Computed values

- Ta2W(010) in Fmmm, #69, thickness t = 6.9 Å: GGA-PBEsol WF 4.87 eV
- MoTe4W in Pmn21, #31, freestanding sheet, 4-layer-thick film: r2SCAN+SOC WF 4.49 eV
- Ta, (110) film, about 9 Å thick, with Nb for the outermost Ta: MS2 WF 4.65 eV
- β-MoNi4(110), thickness t = 4.1 Å: vdW-DF2 WF 4.51 eV
- RhRu(11-20) in P-6m2, #187, thickness t = 8.1 Å: GGA-PBEsol WF 4.64 eV
- La3Sn7(100) in Cmmm, #65, thickness t = 9.1 Å: PW91 WF 3.30 eV
- CoNiSi2(010) in Pmc21, #26, thickness t = 5.8 Å: GGA-PBEsol WF 4.37 eV
- beta-Sn-type InSb(100), thickness t = 5.8 Å: DFT-LDA WF 4.53 eV; vs experiment: InSb (F-43m): work function 4.77 eV (300 K, photoelectric emission)
- MnP-type NiSi in Pnma, (100) surface, 10.1 Å film: GGA-PBEsol WF 4.87 eV; vs experiment: NiSi (Pnma): work function 4.82 eV
- Tl, (0001) surface slab, ca. 14 Å thick: SCAN WF 3.60 eV
- Cd3Th, (0001) surface slab, ca. 10 Å thick: GGA-PBEsol WF 3.59 eV
- BNiPd(100) in Pmn21, #31, thickness t = 6.1 Å: GGA-PBE WF 4.88 eV
- WMo in Cmmm, (100) surface, 6.3 Å film: GGA-PBEsol WF 4.10 eV
- Ag3Li(0001) in P63/mmc, #194, thickness t = 11.7 Å: GGA-PBE WF 4.07 eV
- GeNi2Si(010) in P21/m, #11, thickness t = 6.9 Å: GGA-PBE WF 4.65 eV
- rock-salt SnTe(001) in Fm-3m, #225, thickness t = 15.7 Å: LDA+SOC WF 4.25 eV; vs experiment: work function 5.64 eV (rock salt, (001) face, UPS He I)